{"formula": "Fe3GaGe2", "sg": "P6/mmm", "xc": "GGA-PBEsol", "volume [Å³ per atom]": 13.9}
{"formula": "MoInO4", "sg": "Cmmm", "xc": "MACE-MPA-0 (machine-learned potential)", "volume [Å³ per atom]": 12.7}
{"formula": "simple cubic Si", "case": "+1.5% biaxial strain in the (001) plane", "xc": "r2SCAN meta-GGA", "remark": "doubtful: the k-mesh, or the interpolation on it, may be too coarse", "volume [Å³ per atom]": 16.5, "observed": "unstrained Si (Fd-3m): volume = 20.02 Å³/atom (300 K, diffraction)"}
{"formula": "Na2SiSe3", "sg": "Cmc21", "case": "+0.5% biaxial strain in the (001) plane", "xc": "PET-OMat-S+D3(BJ) (machine-learned potential)", "volume [Å³ per atom]": 27.2}
{"formula": "KHg2PSe4", "sg": "I222", "xc": "HSE06 hybrid DFT", "volume [Å³ per atom]": 28.4}
{"formula": "Al4NAs3", "sg": "Amm2", "case": "at 8 GPa", "xc": "PET-MAD-S 1.6 (machine-learned potential)", "volume [Å³ per atom]": 17.7}
{"formula": "Ge5Si3", "sg": "P-4m2", "xc": "GGA-PBEsol", "volume [Å³ per atom]": 21.8}
{"formula": "WV2MoSe8", "sg": "Cm", "case": "-0.8% biaxial strain in the (100) plane", "xc": "rev-vdW-DF2", "volume [Å³ per atom]": 19.8}
{"formula": "SnBiSe3", "sg": "R-3", "case": "-1.6% biaxial strain in the (0001) plane", "xc": "vdW-DF2", "volume [Å³ per atom]": 32.9}
{"formula": "4H-Ag", "xc": "EAM (force field)", "volume [Å³ per atom]": 17.1, "observed": "volume = 18.04 Å³/atom (diffraction)"}
{"formula": "InAl3SbAs3", "sg": "P3m1", "case": "-2% biaxial strain in the (0001) plane", "xc": "HSE06 hybrid DFT", "volume [Å³ per atom]": 25.0}
{"formula": "InNbO4", "sg": "Cc", "xc": "r2SCAN+rVV10", "volume [Å³ per atom]": 12.1, "observed": "InNbO4 (P2/c): volume = 11.96 Å³/atom (diffraction)"}
{"formula": "C34H16", "sg": "P21/c", "case": "-0.75% biaxial strain in the (001) plane", "xc": "rVV10", "volume [Å³ per atom]": 9.0, "observed": "unstrained C34H16 (P21/c): volume = 9.23 Å³/atom (100 K, diffraction)"}
{"formula": "CB4Cl6O", "sg": "R3m", "xc": "DFT-LDA", "volume [Å³ per atom]": 19.3, "observed": "volume = 22.69 Å³/atom (292 K, diffraction)"}
{"formula": "FeSi-type PtAl", "xc": "GGA-PBEsol", "volume [Å³ per atom]": 14.5}
{"formula": "TiMoNiGa5", "sg": "Pmm2", "xc": "r2SCAN meta-GGA", "volume [Å³ per atom]": 14.6}
{"formula": "Ru2AgCu5", "sg": "P3m1", "xc": "r2SCAN meta-GGA", "volume [Å³ per atom]": 13.0}
{"formula": "rock-salt GaN", "sg": "Fm-3m", "xc": "r2SCAN meta-GGA", "volume [Å³ per atom]": 9.4, "observed": "GaN (P63mc): volume = 11.52 Å³/atom (diffraction)"}
{"formula": "In6PAs5", "sg": "R3", "xc": "GGA-PBEsol", "volume [Å³ per atom]": 27.7}
{"formula": "TiC", "sg": "P63/mmc", "case": "at 4 GPa", "xc": "BLYP", "volume [Å³ per atom]": 10.9, "observed": "TiC (Fm-3m) at ambient pressure: volume = 10.13 Å³/atom (diffraction)"}
{"formula": "Po3AsP", "sg": "P2/c", "case": "+1.5% biaxial strain in the (100) plane", "xc": "rev-vdW-DF2", "volume [Å³ per atom]": 30.1}
{"formula": "NbW3S3Se5", "sg": "P3m1", "case": "at 1 GPa", "xc": "rev-vdW-DF2", "volume [Å³ per atom]": 19.4}
{"formula": "La2YBiTe2", "sg": "Imm2", "case": "-1.2% uniaxial strain along [001]", "xc": "PET-OMat-S (machine-learned potential)", "volume [Å³ per atom]": 33.4}
{"formula": "Zn5SeTe4", "sg": "I-4", "xc": "Stillinger-Weber (force field)", "volume [Å³ per atom]": 27.2}